Computed values

formula & space group & system & functional & remark & result & experimental value \\
\hline
trigonal WHfCN & P3m1, No. 156 & - & DFT-LDA & - & formation energy per atom -0.9 eV atom⁻¹ & - \\
monoclinic Ni2Co3Si10 & C2/m, No. 12 & ε_[010] = +1%, uniaxial & GFN1-xTB (tight binding) & - & atomic volume 14 A^3/atom & - \\
L21 AlFe2V & - & - & DFT (PBE) & without LO-TO splitting & top zone-centre optical mode 375 1/cm & - \\
monoclinic Cr2Cs4S5 & Cm, No. 8 & - & PET-OMat-S (machine-learned potential) & - & polycrystalline shear modulus in the Voigt-Reuss-Hill approximation 3.94 GPa; Young's modulus E in the Hill approximation 10.59 GPa; Poisson's ratio (Hill) 0.343; longitudinal sound velocity v_l (polycrystalline) 2.392 km/s; speed of sound (shear waves, polycrystal) 1.170 km/s; Θ_D (elastic) 112.8 K & - \\
monoclinic NiCl2 & C2/m, No. 12 & - & rVV10 & not the ground state & highest Γ-point phonon frequency of the simulation cell 259.7 1/cm; maximum local spin moment 1.480 μ_B & NiCl2 (R-3m): ordered moment = 2.11 μB (for Ni) \\
trigonal ordered Sn0.2Si0.8C & P3m1, No. 156 & biaxial ε_∥ = -1.2%, (0001) plane & PET-OMat-S (machine-learned potential) & - & lowest zone-center optical phonon frequency (negative if imaginary) 93.68 1/cm & - \\
C15 Pt2La & - & - & PET-MAD-S 1.6 (machine-learned potential) & - & atomic volume 20 A^3/atom & volume = 19.43 Å³/atom (diffraction) \\
tetragonal ZrPbO2Se & P4/mmm, No. 123 & - & DFT (PBEsol) & - & calculated density 7.343 g/cm3; ⟨d_NN⟩ 2.366 angstrom; cell parameter a 4.133 angstrom; lattice parameter c 5.421 angstrom; mean distance d_avg of the 12 nearest atoms from the Pb site 3.246 angstrom & - \\
orthorhombic H2MnFeO4 & Pmc21, No. 26 & pressure: 4 GPa & WC & - & density of electronic states g(E) within roughly 0.4 eV on either side of the Fermi level 0.304 states/eV per atom; degree of spin polarisation around E_F -95.10 %; maximum local spin moment 3.669 μ_B & - \\
tetragonal ordered Sn0.25Si0.25Ge0.5 & P-4m2, No. 115 & ε_[100] = -1%, uniaxial & DFT-LDA & - & lowest zone-center optical phonon frequency (negative if imaginary) 45.08 1/cm & - \\
K2OsBr6 & Fm-3m & - & DFT (r2SCAN) & - & density of electronic states g(E) within roughly 0.2 eV on either side of the Fermi level 0.532 states/eV per atom; degree of spin polarisation around E_F -100 %; maximum local spin moment 1.502 μ_B & - \\
trigonal In3NP2 & P3m1, No. 156 & - & PBE0 & - & calculated band gap 0.0 eV & - \\
1T-ZrSe2 & P-3m1 & on the lattice of SnSe2 & PBE+D3(BJ) & - & lowest zone-center optical phonon frequency (negative if imaginary) 104.6 1/cm & - \\
VNbN2 & P-6m2 & +3% biaxial strain in the (11-20) plane, other dimensions held & DFT (PBEsol) & - & density of states at the Fermi energy 0.318 states/eV per atom; average electron speed at the Fermi level 2.904 10⁵ m/s & - \\
SnO & - & 2D form & DFT-LDA & - & electron affinity χ 2.8 eV & - \\
tetragonal Ni2BaAs2 & - & ε_[110] = +2.4%, uniaxial & MACE-MPA-0 (machine-learned potential) & - & E_strain 1.450 meV atom⁻¹; applied uniaxial stress (σ > 0 for tension) 0.973 GPa & - \\
Sb2Te3 & - & 2D form & r²SCAN+D3(BJ) & - & electron affinity χ 4.2 eV & - \\
MnTi2ZrO6 & R3 & - & DFT (PBEsol) & doubtful & atomic volume 11 A^3/atom & - \\
triclinic ordered In0.5Ga0.5As & P1, No. 1 & - & PBE+D3 & doubtful: it includes the strain energy of another functional's geometry & energy relative to the C2 ordering 0.387 meV atom⁻¹ & - \\
HfTaB2 & P4/mmm & - & DFT (PBEsol) & - & Θ_D (elastic) 470.0 K & - \\
In6Se5S & - & 2D form, ε_biax = -1% in plane & DFT (PBE) & - & E_strain 1.532 meV atom⁻¹; average in-plane stress (tensile positive) -0.674 N/m & - \\
KAgMnS2 & I-4m2 & - & DFT (PBEsol) & not the ground state & elastic stiffness coefficient c33 49.76 GPa; elastic stiffness coefficient c44 6.17 GPa; maximum local spin moment 4.167 μ_B; Poisson's ratio (Hill) 0.326; longitudinal sound velocity v_l (polycrystalline) 3.582 km/s; speed of sound (shear waves, polycrystal) 1.819 km/s & - \\
Si5GeN8 & Cc & -1.6% uniaxial strain along [100] & DFT (r2SCAN) & - & calculated band gap 4.9 eV & - \\
La2TaNbO8 & C2 & - & DFT (r2SCAN) & - & conduction-band effective mass 2.83 m₀ & - \\